DFT results

monoclinic ZrHfS$_4$ [C2/m], freestanding sheet, 3-layer | hybrid DFT (HSE06) | E$_{vac}$ − E$_{VBM}$ 6.96 eV
NaCl-type SnTe (001) surface, slab thickness = 19.2 Å | SCAN | E$_{vac}$ − E$_{VBM}$ 4.17 eV
As$_2$Se$_3$, point defect $\mathrm{As_{Se}}^{0}$ (site 1 of 2) in a sheet, periodic cell with 30 atoms | LAK | E$_{vac}$ − E$_{VBM}$ 5.32 eV
rhombohedral WSTe [R3m], freestanding sheet, 1-layer | DFT-LDA (remark: doubtful) | E$_{vac}$ − E$_{VBM}$ 4.54 eV
monoclinic WHfO$_4$ (100) surface [P2$_1$], slab thickness = 9.8 Å | DFT (PBE) | E$_{vac}$ − E$_{VBM}$ 4.48 eV
trigonal CdMgSSe (11$\bar{2}$0) surface [P3m1], slab thickness = 10.4 Å | MS2 | E$_{vac}$ − E$_{VBM}$ 6.04 eV
monoclinic PbAu$_2$BaO$_4$ (010) surface [C2/m], slab thickness = 9.5 Å | DFT (r2SCAN) | E$_{vac}$ − E$_{VBM}$ 4.83 eV
GeS, freestanding sheet | DFT (PBEsol) | E$_{vac}$ − E$_{VBM}$ 5.09 eV
GaSb (110) surface, slab thickness = 13.2 Å | rSCAN | E$_{vac}$ − E$_{VBM}$ 4.75 eV; vs experiment: ionisation energy 4.91 eV ((110) face)
monoclinic BiSbSeTe$_2$ [C2/m], freestanding sheet, 1-layer | HSE06@PBE | E$_{vac}$ − E$_{VBM}$ 5.31 eV
rhombohedral MoSTe [R3m], freestanding sheet, 2-layer | DFT-LDA (remark: doubtful) | E$_{vac}$ − E$_{VBM}$ 6.10 eV
monoclinic Sn$_2$MgO$_3$ (010) surface [P2$_1$/m], slab thickness = 8.0 Å | PBE0@PBE | E$_{vac}$ − E$_{VBM}$ 5.63 eV
GaP (110) surface, slab thickness = 5.8 Å | DFT-LDA | E$_{vac}$ − E$_{VBM}$ 5.51 eV; vs experiment: ionisation energy 6.01 eV ((110) face)
monoclinic IrBr$_3$ [C2/m], freestanding sheet, 2-layer | PBE+D3(BJ) | E$_{vac}$ − E$_{VBM}$ 5.61 eV
BN, (110) surface slab, ~8 Å thick | DFT (r2SCAN) | E$_{vac}$ − E$_{VBM}$ 6.84 eV
GaN, (110) surface slab, approximately 11 Å thick, with Al on the outermost Ga sites | PBE0@PBE | E$_{vac}$ − E$_{VBM}$ 6.77 eV